DFT results

We ran DD-RSH-CAM on Br_O in cubic Ba₂SrSeO₆ (Fm3̄m) (1 in 24) (remark: doubtful) and found that its computed largest Eg near the Fermi energy is 2.857 eV.

When tetragonal Si₆Ge₅Sn (P4̄m2) is calculated with HSE06, the computed largest Eg near the Fermi energy is 0.656 eV and the computed HOMO-LUMO energy gap ΔEHL is 0.656 eV.

We ran r²SCAN+rVV10 on neutral Ti_Cr in rhombohedral Cr₃GaTiSe₈ (R3m) (26-atom cell) and found that its computed largest Eg near the Fermi energy is 0.204 eV and its computed HOMO-LUMO energy gap ΔEHL is 0.000 eV.

We ran HSE06 on monoclinic InAl₅As₅Sb (Pm) and found that its computed largest Eg near the Fermi energy is 1.412 eV and its computed HOMO-LUMO energy gap ΔEHL is 1.412 eV.

We ran PBEsol on Cd_Ga (site 2 of 2) in rhombohedral Ga₄Al₃Sb₇ (R3) (1 in 8) and found that its computed largest Eg near the Fermi energy is 0.501 eV and its computed HOMO-LUMO energy gap ΔEHL is 0.000 eV.

When a neutral K vacancy (8-fold site) in K2As3 (Fmmm) (30-atom cell) is calculated with r2SCAN, the computed largest Eg near the Fermi energy is 0.707 eV and the computed HOMO-LUMO energy gap ΔEHL is 0.000 eV.

When Sr2Ag2ZrS5 (C2/m) is calculated with mBJ, the computed largest Eg near the Fermi energy is 0.896 eV and the computed HOMO-LUMO energy gap ΔEHL is 0.896 eV.

When cubic TlTaF₆ (Fm3̄m) is calculated with PBEsol, the computed largest Eg near the Fermi energy is 5.154 eV and the computed HOMO-LUMO energy gap ΔEHL is 5.154 eV.

When triclinic Re₂SSe₂Te (P1̄) is calculated with HSE06+D3(BJ), the computed largest Eg near the Fermi energy is 1.062 eV and the computed HOMO-LUMO energy gap ΔEHL is 1.062 eV.

We ran SOGGA11 on neutral V_Sn in cubic LiZrRhSn (F4̄3m) (32-atom cell) and found that its computed largest Eg near the Fermi energy is 0.850 eV and its computed HOMO-LUMO energy gap ΔEHL is 0.000 eV.

We ran PBEsol on N substituting for O in LuGaB2O6 (R-3) (8.33% N) (remark: doubtful) and found that its computed largest Eg near the Fermi energy is 3.250 eV.

When La2Ni2O5 (C2/c) is calculated with HSE06, the computed largest Eg near the Fermi energy is 2.818 eV, the computed HOMO-LUMO energy gap ΔEHL is 2.818 eV and the largest atomic spin magnetic moment is 1.706 Bohr magnetons.

When a nanosheet of indium(III) telluride is calculated with HSE12, the computed largest Eg near the Fermi energy is 1.716 eV and the computed HOMO-LUMO energy gap ΔEHL is 1.716 eV.

When a neutral O vacancy (site 4 of 6) in SnTaNbO6 (Cm) (27-atom cell) is calculated with HSE06, the computed largest Eg near the Fermi energy is 1.647 eV, the computed HOMO-LUMO energy gap ΔEHL is 1.551 eV, the total magnetic moment per cell is 2 Bohr magnetons and the largest atomic spin magnetic moment is 1.001 Bohr magnetons.

When rhombohedral ZnIn₂GeO₆ (R3) is calculated with HSE06, the computed largest Eg near the Fermi energy is 3.244 eV and the computed HOMO-LUMO energy gap ΔEHL is 3.244 eV.

We ran r²SCAN+rVV10 on Li_Ni in cubic perovskite rubidium nickel fluoride (1 in 6) (remark: doubtful: the moment doesn't fit the electron count, so bands are partly filled on this k-mesh) and found that its computed largest Eg near the Fermi energy is 2.235 eV and its computed HOMO-LUMO energy gap ΔEHL is 0.000 eV.

When neutral V_Cu in orthorhombic CaCuPtO₄ (Imma) (28-atom cell) is calculated with HSE06 (remark: doubtful), the computed largest Eg near the Fermi energy is 0.923 eV.

When undoped MgCu2SiS4 (Pmn21) is measured, the band gap is 3.2 eV (powder, UV/Vis/NIR diffuse reflectance). We ran HSE06 on Pt_Cu in wurtzite-stannite MgCu₂SiS₄ (6.25% Pt) and found that its computed largest Eg near the Fermi energy is 1.759 eV, its computed HOMO-LUMO energy gap ΔEHL is 1.191 eV, its total magnetic moment per cell is 1 Bohr magnetons and its largest atomic spin magnetic moment is 0.402 Bohr magnetons.

When rhombohedral MgLa₂GeO₆ (R3̄) is calculated with CAM-B3LYP, the computed largest Eg near the Fermi energy is 9.290 eV and the computed HOMO-LUMO energy gap ΔEHL is 9.290 eV.

When rhombohedral CaY₂ZrO₆ (R3) is calculated with HSE06, the computed largest Eg near the Fermi energy is 6.230 eV and the computed HOMO-LUMO energy gap ΔEHL is 6.230 eV.

We ran HLE16 on Zn_In in rhombohedral ScInS₂ (R3̄m) (1 in 7) (remark: doubtful: a missing or small moment may come from starting with too little spin, or none) and found that its computed largest Eg near the Fermi energy is 0.560 eV and its computed HOMO-LUMO energy gap ΔEHL is 0.000 eV.

We ran HSE06 on N_S (site 4 of 4) in triclinic RbSbS₂ (P1̄) (1 in 16) and found that its computed largest Eg near the Fermi energy is 1.369 eV, its computed HOMO-LUMO energy gap ΔEHL is 1.131 eV, its total magnetic moment per cell is 1 Bohr magnetons and its largest atomic spin magnetic moment is 0.423 Bohr magnetons.

As measured, undoped Tl3AsSe3 (R3m) has a band gap of 1.3 eV. We ran LDA on neutral V_As in rhombohedral thallium arsenic selenide (R3m) (28-atom cell) and found that its computed largest Eg near the Fermi energy is 0.535 eV and its computed HOMO-LUMO energy gap ΔEHL is 0.000 eV.

Measurements on undoped K2Bi8Se13 (β, P21/m) find a band gap of 0.59 eV (298 K). We ran HSE06 on I substituting for Se (site 4 of 7) in K2Bi8Se13 (P-1) (1 in 26) and found that its computed largest Eg near the Fermi energy is 1.252 eV and its computed HOMO-LUMO energy gap ΔEHL is 0.000 eV.

Measurements on WTe2 (1T', 6-layer polytype) find a band gap of 0.06 eV (quantum spin Hall monolayer on bilayer graphene/6H-SiC, ARPES). We ran HSE06 on 2H-WTe2 (P63/mmc) and found that its computed largest Eg near the Fermi energy is 1.228 eV and its computed HOMO-LUMO energy gap ΔEHL is 1.228 eV.

We ran HSE06 on M'-LuTaO4 (P2/c) and found that its computed largest Eg near the Fermi energy is 5.678 eV and its computed HOMO-LUMO energy gap ΔEHL is 5.678 eV.

In experiments on In2Ge2O7 (C2/m), the band gap is 4.43 eV. When thortveitite-type In2Ge2O7 (C2/m) is calculated with GW (G₀W₀@PBEsol), the computed largest Eg near the Fermi energy is 3.719 eV and the computed HOMO-LUMO energy gap ΔEHL is 3.719 eV.

We ran GFN1-xTB (tight binding) on neutral V_C (site 1 of 6) in monoclinic SnSi₅C₆ (Cm) (36-atom cell) and found that its computed largest Eg near the Fermi energy is 1.166 eV and its computed HOMO-LUMO energy gap ΔEHL is 1.166 eV.

In experiments on Zn3Ta2O8 (C2/c), the band gap is 4.5 eV (powder, UV-Vis diffuse reflectance). We ran optB88-vdW on monoclinic Zn₃Ta₂O₈ (C2/c) and found that its computed largest Eg near the Fermi energy is 3.770 eV and its computed HOMO-LUMO energy gap ΔEHL is 3.770 eV.

When Ge_Al in monoclinic ordered Sc₀.₇₅Al₀.₂₅N (P2/m) (1 in 4) is calculated with TASK, the computed largest Eg near the Fermi energy is 1.151 eV and the computed HOMO-LUMO energy gap ΔEHL is 0.000 eV.

We ran HSE06 on monoclinic RbSc₅Te₈ (C2/m) and found that its computed largest Eg near the Fermi energy is 1.097 eV and its computed HOMO-LUMO energy gap ΔEHL is 1.097 eV.

We ran sX-LDA on orthorhombic Cd₅Hg₂S₆Se (Imm2) and found that its computed largest Eg near the Fermi energy is 0.918 eV and its computed HOMO-LUMO energy gap ΔEHL is 0.918 eV.